DFT results

crystal & symmetry & case & theory & result & measured \\
\hline
HfTi5C4N2 & P3m1 & - & DFT (r2SCAN) & net moment 0.0 μB per atom & - \\
tantalum iron cobalt boride Ta$_{2}$FeCo$_{5}$B$_{2}$ & P4/mbm & - & DFT (r2SCAN) & energy of formation -0.4 eV per atom & - \\
Y$_{4}$As$_{2}$Te$_{3}$ & P$\bar{3}$m1 & - & hybrid DFT (HSE06) & theoretical least direct gap 1.14 eV; theoretical band gap with spin-orbit coupling 0.38 eV & - \\
calcium magnesium cadmium telluride CaMg$_{3}$CdTe$_{5}$ & P2$_{1}$ & - & r²SCAN+rVV10 & density 4.04 g/cm³; energy above competing phases 74 meV/atom; cohesive energy 3.18 eV/atom & - \\
scandium zirconium telluride Sc$_{2}$Zr$_{3}$Te$_{6}$ & P$\bar{3}$m1 & - & r²SCAN+rVV10 & bulk modulus 66 GPa & - \\
cadmium rhenium oxide Cd$_{2}$Re$_{2}$O$_{7}$ & Fd$\bar{3}$m & (1 1 0) slab & r²SCAN+rVV10 & surface energy 1.4 J/m² & - \\
Co$_{3}$SiN$_{4}$ & Pmn2$_{1}$ & (0 0 1) slab & DFT (r2SCAN) & surface energy 1.5 J/m² & - \\
Bi$_{2}$MnTeO$_{14}$Se$_{2}$ & P$\bar{3}$1c & - & r²SCAN+rVV10 & density 5.81 g/cm³; energy above competing phases 53 meV/atom; cohesive energy 3.95 eV/atom & - \\
Zr6CuAu2 & Fmmm & (011) surface & DFT (r2SCAN) & surface energy 1.8 J/m² & - \\
Fe-Rh-Ga compound Fe$_{3}$Rh$_{2}$Ga & Immm & - & DFT (r2SCAN) & net moment 1.6 μB per atom & - \\
AgZn23O24 & C2/m & (101) surface & DFT (r2SCAN) & ionization potential 5.0 eV & - \\
indium aluminum arsenide In$_{3}$AlAs$_{4}$ & R3m & (11$\bar{2}$0) slab & DFT (r2SCAN) & surface energy 0.6 J/m² & - \\
Cd$_{2}$Tl$_{6}$Br$_{3}$Cl$_{7}$ & Pm & (0 0 1) slab, differently terminated & r²SCAN+rVV10 & surface energy 0.2 J/m² & - \\
ZnMgTh$_{2}$As$_{2}$N$_{2}$ & P$\bar{4}$m2 & - & DFT (r2SCAN) & shear modulus 46 GPa; Young's modulus 115 GPa & - \\
chalcopyrite MgSiP$_{2}$ & - & light: sun, lifetime: 1, gap: HSE06, bands: semilocal & HSE06, without spin-orbit coupling & theoretical band gap in the cell 2.00 eV & band gap 2.2 eV \\
GeNbSe & P4/nmm & - & r²SCAN+rVV10 & net moment 0.0 μB per atom & - \\
scandium aluminum nitride ScAlN$_{2}$ & R$\bar{3}$m & - & hybrid DFT (HSE06) & theoretical band gap 1.9 eV & - \\
wurtzite MgTe & - & - & an optimally tuned hybrid (PBE-based, with a spin-orbit correction) & theoretical excess of the least direct gap over the band gap, by the optimally tuned hybrid 0.00 eV & - \\
sodium barium oxide Na$_{2}$Ba$_{4}$O$_{5}$ & R$\bar{3}$m & - & r²SCAN+rVV10 & net moment 0.0 μB per atom & - \\
Nb$_{8}$O$_{9}$N$_{7}$ & P1 & - & DFT (r2SCAN) & volume 11 Å³ per atom & - \\
lanthanum bismuth oxide La$_{5}$Bi$_{2}$O$_{12}$ & C2/m & - & r²SCAN+rVV10 & net moment 0.0 μB per atom & - \\
hafnium zirconium iodide HfZrI$_{8}$ & P$\bar{1}$ & - & hybrid DFT (HSE06) & theoretical least direct gap 2.75 eV; theoretical band gap with spin-orbit coupling 2.50 eV & - \\
LaScS3 & Pnma & - & DFT (r2SCAN) & volume 22 Å³ per atom & - \\
Mg11BeB18O39 & P3m1 & - & r²SCAN+U, scaled to measurement & energy of Mn²⁺'s emission from r2SCAN+U 2.29 eV & - \\